Computed values

At the PET-MAD-S 1.6 (machine-learned potential) level, the (112̄0) AgCoO₂ surface (No. 166) (slab thickness = 4.3 Å) shows a γ_surf of 1.79 J/m². According to PBE+D3(BJ), a two-dimensional crystal of rhombohedral Sb₂Se₃ (No. 166) (2-layer stack) has an IP of 5.15 eV. Experiment gives Sb2Se3 (orthorhombic, Pbnm setting, Pnma) an ionisation energy of 5.13 eV ((100) face, XPS valence band edge and secondary electron cut-off). According to DFT (PBE), GaAl3B2As6 (Cm) has a lattice parameter along the a axis of 12.82 Å, a b-axis length of 3.826 Å and a cell parameter along the c axis of 10.97 Å. According to GFN1-xTB (tight binding), GeSi₄Sn (No. 2) has a volume of 23.7 Å^3/atom. According to HSE06@PBE, the (010) surface of ZnAs (Pbca) (11.0 Å film) has a calculated min. direct gap of 1.555 eV. At the PET-OMat-S (machine-learned potential) level, the (111) surface of bcc Fe (Im-3m) (6.4 Å film) shows a γ_surf of 2.78 J/m². As measured, Fe (Im-3m) has a mean surface energy of 1.95 J/m². At the DFT (PBEsol) level, a neutral Si-on-C antisite (site 2 of 3) in a sheet of PbSi3C3Sn (32-atom cell) (remark: doubtful) shows a work function of 4.11 eV. According to PW91, a slab cut parallel to the (110) plane of LiPZn (thickness: approx. 14 Å) has an electron affinity (EA) of 3.01 eV. At the DFT (r2SCAN) level, a two-dimensional crystal of BiSbTe₃ (No. 11) (1L) (remark: doubtful: it includes the strain energy of another functional's geometry) shows a formation energy per atom of -0.18 eV atom⁻¹. At the PBE+D3 level, the (0001) K₃P surface (No. 194) (slab thickness = 15.2 Å) shows an electron affinity (EA) of 1.86 eV. According to DFT (r2SCAN), ordered W₀.₅Mo₀.₅O₃ (No. 74) has a lattice parameter along the a axis of 7.487 Å, a b-axis length of 7.487 Å, a cell parameter along the c axis of 8.039 Å, a density ρ of 5.539 g/cm³, a mean nearest-neighbour (NN) spacing of 1.812 Å and a mean interatomic distance between molybdenum and its 5 nearest neighbouring atoms of 1.859 Å. According to HSE06@PBE, BP (No. 187) has a calculated Eg of 1.07 eV. As measured, BP (zinc blende, F-43m) has a band gap of 2.02 eV (single crystal, 298 K, indirect, photo-emf at Au contact). At the DFT (PBEsol) level, the (010) CdHgS₄Zn₂ surface (No. 8) (slab thickness = 5.9 Å) shows an IP of 6.05 eV. At the DFT (PBE) level, the (112̄0) AgAu₂Pd surface (No. 187) (slab thickness = 7.2 Å) shows a mean nearest-neighbour (NN) spacing of 2.782 Å, a film thickness (nucleus to nucleus) of 5.809 Å and a shortest interatomic distance of 2.678 Å. According to DFT (PBE), Sn3Si3Ge2 (Cm) has a volume of 26.8 Å^3/atom. At the DFT (PBE) level, the (010) Mo₂NbTi surface (No. 44) (slab thickness = 6.7 Å) shows a γ_surf of 2.48 J/m². At the DFT (PBEsol) level, Fe₂LaO₆Sr (No. 155) shows a density of states within about 0.4 eV of the Fermi energy of 0.348 states/eV per atom, a spin polarization around the Fermi energy of -53.69 % and a highest spin magnetic moment among all atomic sites of 2.450 Bohr magnetons. According to DFT (PBE), the (112̄0) AgBr₂Cu surface (No. 160) (slab thickness = 4.2 Å) has an electron affinity (EA) of 3.71 eV. According to HSE06@PBE, the (010) ordered GeS₀.₂Te₀.₈ surface (No. 8) (slab thickness = 4.1 Å) (remark: doubtful) has a calculated min. direct gap of 0.962 eV. According to revPBE, the (010) GeSiW surface (No. 59) (slab thickness = 4.0 Å) has a work function of 4.40 eV. At the PET-MAD-S 1.6 (machine-learned potential) level, C₃Hf₂Ti (No. 164) (remark: without LO-TO splitting) shows a top zone-centre optical mode of 679 cm^-1. According to DFT (PBEsol), NbO₇Y₃ (No. 63) has a density ρ of 5.564 g/cm³, a mean nearest-neighbour (NN) spacing of 2.077 Å, a lattice parameter along the a axis of 10.48 Å, a b-axis length of 7.233 Å, a cell parameter along the c axis of 7.424 Å and a mean interatomic distance between yttrium and its 4 nearest neighbouring atoms of 2.271 Å. At the DFT (PBE) level, BaO₉Sn₃Sr₂ (No. 164) shows a me* of 0.16 m0. At the SCAN level, the (100) AlCu₃In₂O₆ surface (No. 12) (slab thickness = 14.1 Å) (remark: doubtful: it includes the strain energy of another functional's geometry) shows a γ_surf of 2.00 J/m².